compound & space group & case & functional & remark & result & experiment \\
\hline
spinel ZnCr$_2$Se$_4$ & - & uniaxial [111] strain of -0.8% & DFT-PBE & - & lattice constant a 10.58 Å; density 5.448 g/cm³; mean distance to the nearest neighbour 2.497 Å; shortest distance from Cr to its first shell of neighbours 2.538 Å; longest distance from Cr to its first shell of neighbours 2.540 Å; mean transverse strain 0.236 % & unstrained ZnCr2Se4 (cubic spinel, Fd-3m): a = 10.51 Å (single crystal, 300 K, single-crystal x-ray diffraction); unstrained ZnCr2Se4 (spinel, Fd-3m): density = 5.49 g/cm³ (pycnometric) \\
β-Si$_3$N$_4$ & P6$_3$/m & - & DFT-PBEsol & - & lattice constant a 7.627 Å; lattice constant c 2.911 Å; density 3.177 g/cm³; mean distance to the nearest neighbour 1.737 Å; shortest distance from Si to another atom 1.734 Å & a = 7.602, c = 2.906 Å (150 K, diffraction), density = 3.2 g/cm³ (ceramic, hot-pressed, >95% Si3N4) \\
CoFeCr$_4$S$_8$ & F-43m & - & MACE-MPA-0 (machine-learned potential) & not the ground state & volume 17.1 Å³/atom & - \\
In2Ga2AlAs5 & R3m & +0.5% uniaxial strain along [11-20] & DFT-PBEsol & - & energy relative to the unstrained cell 0.146 meV/atom; uniaxial stress, positive in tension 0.424 GPa & - \\